Calculated properties

Crystal, Space group, Case, experimental value, Functional, Remark, Result
NaLi2MoF6, No. 148, -, -, WC, "doubtful: differences from other cells or methods may come from unequal k-meshes, smearings or other settings", maximum site-projected spin moment 2.061 μ_B
half-Heusler VCoSb, -, moments at tetrahedral angles, -, r²SCAN, -, maximum site-projected spin moment 1.501 μ_B; ΔE vs. the state converged from a ferromagnetic initial guess 39.41 meV per V atom
CaCuO2, No. 59, -, CaCuO2 (P4/mmm): ordered moment = 0.51 μB (for Cu), r2SCAN+SOC, -, maximum site-projected spin moment 0.623 μ_B; largest single-atom μ_orb (magnitude) 0.028 μ_B
K2TaRuO6, No. 225, -, -, HSE06, not the ground state, maximum site-projected spin moment 2.046 μ_B
EuAgTeF, No. 129, uniaxial strain ∥ [110]: +1.5%, -, PBEsol, -, maximum site-projected spin moment 6.641 μ_B; strain energy 0.757 meV/atom; axial stress under uniaxial loading (tensile positive) 0.860 GPa
Li2MnGeSe4, No. 121, collinear up-up-down state, -, r²SCAN, -, maximum site-projected spin moment 4.317 μ_B; energy relative to the ferromagnetically initialized state -5.175 meV per Mn atom
MnPdS2, No. 166, -, -, HSE06, -, maximum site-projected spin moment 3.036 μ_B
Li2MnSiSe4, I-42m, "+2.25% biaxial strain in the (001) plane, other dimensions held", -, HSE06, -, maximum site-projected spin moment 4.534 μ_B; strain energy 6.806 meV/atom; mean biaxial stress (tension positive) 1.994 GPa
KYNiCl6, No. 149, -, -, r²SCAN, -, maximum site-projected spin moment 1.604 μ_B
CsK2RhO2, No. 139, ε_biax = +1% in the (001) plane, -, r²SCAN, -, maximum site-projected spin moment 1.396 μ_B; strain energy 0.577 meV/atom; mean biaxial stress (tension positive) 0.508 GPa
RbCrTe2O8, P-3, -, -, PBEsol, -, maximum site-projected spin moment 2.579 μ_B
KWOsO6, P312, -, -, LDA, -, maximum site-projected spin moment 1.252 μ_B
TiVCr2N4, No. 25, under 1.5 GPa, -, HSE06, doubtful, maximum site-projected spin moment 2.642 μ_B
FeZnSn2O6, No. 146, -, -, HSE06, -, maximum site-projected spin moment 3.743 μ_B
CuV2O6, No. 2, "ε = +2% along [001], all other strain components zero", "unstrained CuV2O6 (triclinic, P-1): ordered moment = 0.7 μB (for Cu, 0 K, powder neutron diffraction with NMR extrapolation)", PBEsol, -, maximum site-projected spin moment 0.567 μ_B; strain energy 1.749 meV/atom; axial stress under uniaxial loading (tensile positive) 2.233 GPa
Rb2Mn3O4, No. 15, -, -, r²SCAN, -, maximum site-projected spin moment 4.380 μ_B
TiFe2In, No. 123, -, -, HSE06, doubtful, maximum site-projected spin moment 2.492 μ_B
YNiO2, No. 123, lattice parameters set to LaNiO2 values, -, r2SCAN+SOC, doubtful, maximum site-projected spin moment 0.893 μ_B
β-O, R-3m, -, -, SCAN0, -, maximum site-projected spin moment 0.845 μ_B
AlVNb2O8, Cm, spins ferromagnetic, -, TM, -, maximum site-projected spin moment 1.711 μ_B
TlNiInF6, No. 149, -, -, optB88-vdW, -, maximum site-projected spin moment 1.681 μ_B
BaMnOsO6, No. 149, parallel spin alignment, -, TM, -, maximum site-projected spin moment 2.508 μ_B
Mo2Br7Cl, Cm, -, -, r2SCAN+rVV10, -, maximum site-projected spin moment 0.795 μ_B
MnH12TeO9, No. 146, under 3 GPa, -, DSH, -, maximum site-projected spin moment 4.702 μ_B
2H delafossite CuCrO2, -, ↑↑↓↓ spin order, "CuCrO2 (R-3m): ordered moment = 2.8 μB (single crystal, for Cr, 5 K, neutron diffraction)", r²SCAN, -, maximum site-projected spin moment 2.751 μ_B; E − E(FM start) -0.128 meV per Cr atom
FeMnO3, P21/m, -, -, HSE06, -, maximum site-projected spin moment 3.667 μ_B
CsTlMnCl4Br2, No. 119, -, -, PBEsol+SOC, -, maximum site-projected spin moment 2.911 μ_B; largest single-atom μ_orb (magnitude) 0.005 μ_B
WV2S2Se4, No. 156, sheared by +1.5% between the [11-20] and [1-100] axes, -, HSE06+D3(BJ), -, maximum site-projected spin moment 1.239 μ_B
Y2CoCrO6, R-3, on the lattice of La2CoCrO6, -, r²SCAN, -, maximum site-projected spin moment 2.651 μ_B
SrFeSb2O6, R3, on the lattice of CaFeSb2O6, -, PBEsol+SOC, -, maximum site-projected spin moment 3.603 μ_B; largest single-atom μ_orb (magnitude) 0.051 μ_B
Rb2LiCrI6, P-3m1, -, -, HSE06, -, maximum site-projected spin moment 3.163 μ_B
K2BaMnV2O8, No. 164, -, -, PBEsol+U, -, maximum site-projected spin moment 4.570 μ_B